formula & symmetry & observed & functional & volume per atom [Å³/atom] \\
\hline
Al4B4As5PSb2 & P1, No. 1 & - & SevenNet-0 (machine-learned potential) & 19 \\
TaSe2 (tantalum diselenide) & P63/mmc, No. 194 & volume = 21.58 Å³/atom (diffraction) & PBE+D3(BJ) & 21 \\
CaI2 (calcium iodide) & Pnnm, No. 58 & - & PBEsol & 40 \\
Zn2SnGeN4 & Pc & - & PBE+D3(BJ) & 13 \\
ordered ZnS0.6Se0.4 & R3m, No. 160 & - & PET-MAD-S 1.6 (machine-learned potential) & 21 \\
WIrO4 & Cmmm, No. 65 & - & PBEsol & 11 \\
beta-gallium selenide & P63/mmc, No. 194 & volume = 24.24 Å³/atom (diffraction) & PBE+D3(BJ) & 24 \\
Ga (gallium) & Cmce, No. 64 & volume = 19.59 Å³/atom (diffraction) & PBE & 21 \\